According to r²SCAN+D3(BJ)-ATM, AlInTiY (P4mm) (remark: not the ground state) has a net magnetic moment μ of 0.3 μB/atom.
At the HISS level, VF2Cl2 (P2/c) shows a net magnetic moment μ of 0.2 μB/atom.
At the HSE06 level, VCo (Pm-3m) shows a net magnetic moment μ of 1.0 μB/atom.
According to PBEsol, CoIrMnGe (F-43m) (at 6 GPa) has a net magnetic moment μ of 1.2 μB/atom.
Experimentally, Fe0.5Ni0.5 (alloy, Fm-3m) has a saturation moment per atom of 1.69 μB (experimental value quoted from Swartzendruber et al.). At the HSE06 level, NiFe (C2/m) (remark: doubtful: it relaxed to a cell whose proportions differ from the given one's by over 8%) shows a net magnetic moment μ of 2.1 μB/atom.
At the r²SCAN+rVV10 level, MoNiO3 (R-3) (-1% biaxial strain in the (0001) plane) shows a net magnetic moment μ of 0.2 μB/atom.
According to PBEsol, La2CoIrGe2 (P-4m2) has a net magnetic moment μ of 0.1 μB/atom.
At the PBEsol level, PtCuF6 (R-3) (-1% uniaxial strain along [0001]) shows a net magnetic moment μ of 0.1 μB/atom.